PBE+U predicts that Eu2NiIn8 (P4/mmm) has a maximum local spin moment of 6.720 μB. r²SCAN predicts that Ba2TiSnO6 (Pmm2) (uniaxial strain ∥ [001]: -1.6%) (remark: doubtful) has a direction-averaged hole mass mh (harmonic mean) of 1.145 m₀. revPBE gives Li2TaNbO6 (R-3) (remark: doubtful: it includes the strain energy of another functional's geometry) a ΔHf of -2.54 eV atom⁻¹. PBE+U predicts that Li3FeO3 (Pnma) has a ΔHf of -2.01 eV atom⁻¹. PBE predicts that IrTe2 (P-3m1) has an in-plane ρλ product of 11.37 10⁻¹⁶ Ω m² and a ρ0 × λ (∥ c) of 21.54 10⁻¹⁶ Ω m². r²SCAN predicts that Hf3ZrO8 (Amm2) has a longest center-to-vertex distance in the Zr coordination polyhedron of 2.071 Å. PBEsol predicts that RuCoNi (I4mm) has a ΔHf of 0.14 eV atom⁻¹. MACE-MPA-0 (machine-learned potential) gives Sn3S2Se (P-3m1) a Hill shear modulus of 20.09 GPa, a Young's modulus E in the Hill approximation of 53.52 GPa, an elastic constant C11 of 78.37 GPa, an elastic constant C12 of 34.99 GPa, an elastic constant C13 of 45.69 GPa and an elastic constant C33 of 69.37 GPa. PBE predicts that CoPt3Ge4 (Pm) has a cell volume per atom of 15.9 Å3/atom. PET-MAD-S 1.6 (machine-learned potential) predicts that YScAlN3 (C2/m) has a Hill shear modulus of 67.53 GPa, a Young's modulus E in the Hill approximation of 180.8 GPa, a maximum phonon frequency at Γ (simulation cell) of 690.6 cm^-1, an energy difference ΔE with respect to the Imm2 ordered configuration of -3.187 meV atom⁻¹, a Poisson's ratio νH in the Hill approximation of 0.339 and a polycrystalline longitudinal elastic wave velocity vl of 7.560 km/s. PBEsol gives ScInAlN3 (Imm2) a direction-averaged hole mass mh (harmonic mean) of 0.515 m₀. HSE06 predicts that ScAlN2 (C2/m) (uniaxial strain ∥ [001]: -2%) has a computed band gap Eg of 1.78 eV. r²SCAN predicts that Re4Se3Te5 (Pm) has a computed band gap Eg of 0.00 eV. PBE+D3(BJ) predicts that orthorhombic SiSe2 (Ibam) has a crystal density of 3.806 g/cc, a mean distance to the closest neighbouring atom of 2.297 Å, a length of lattice vector a of 5.858 Å, a cell length b of 9.490 Å, a unit-cell edge length c of 5.839 Å and a Se-site bond length averaged over the 2 nearest neighbours of 2.297 Å. Experimentally, SiSe2 (Ibam) has a density of 3.65 g/cm³ and a = 5.76, b = 6.03, c = 9.76 Å (diffraction, on the paper's own axes). HSE06+D3(BJ) predicts that a 2D slab of InI3 has an electron affinity of 4.36 eV. PBEsol predicts that β-CsCl (+1% [111] uniaxial strain, lateral dimensions fixed) has a strain energy of 0.151 meV atom⁻¹ and a σ_uniaxial (tensile > 0) of 0.197 GPa. LDA predicts that HfZrO4 (P-4m2) (+1.6% biaxial strain parallel to (001), zero out-of-plane strain) (remark: doubtful) has a direction-averaged hole mass mh (harmonic mean) of 1.459 m₀. PBEsol gives TaNb3P4 (Pmm2) (under biaxial strain of -1.2% in the (010) plane) a cell volume per atom of 15.3 Å3/atom. PBE predicts that YScTa2O8 (P2) (+1.5% biaxial strain in the (001) plane) (remark: doubtful) has an electron band mass of 2.05 m₀. optB88-vdW gives SiO2 (Pccn) (under biaxial strain of +3% in the (100) plane) an electron band mass of 0.54 m₀. Experiment gives SiO2 (amorphous) an electron mass of 0.5 m_e (film, tunnelling effective mass, thermally grown thin oxide, Fowler-Nordheim tunnelling). r²SCAN predicts that PtAgNiAl (Pmmm) has a crystal density of 11.54 g/cc, a mean distance to the closest neighbouring atom of 2.637 Å, a length of lattice vector a of 3.698 Å, a cell length b of 3.760 Å, a unit-cell edge length c of 4.021 Å and a Ni-site bond length averaged over the 12 nearest neighbours of 2.707 Å. LDA predicts that SiGe (P3m1) (+0.75% [1-100]/[0001] shear strain) (remark: doubtful: the gap is so narrow that the bands may be inverted) has an electron band mass of 0.23 m₀. rigid-ion Morse (force field) predicts that Mg2Zn3O5 (Cm) (-1.5% biaxial strain in the (001) plane, other dimensions held) has a strain energy of 5.211 meV atom⁻¹ and a direction-averaged in-plane stress σip (positive for tension) of -4.868 GPa. PBE predicts that AlB2-type VB2 (P6/mmm) (uniaxial strain ∥ [1-100]: -0.8%) has a cell volume per atom of 7.8 Å3/atom. When unstrained VB2 (P6/mmm) is measured, the volume is 7.93 Å³/atom (295 K, diffraction).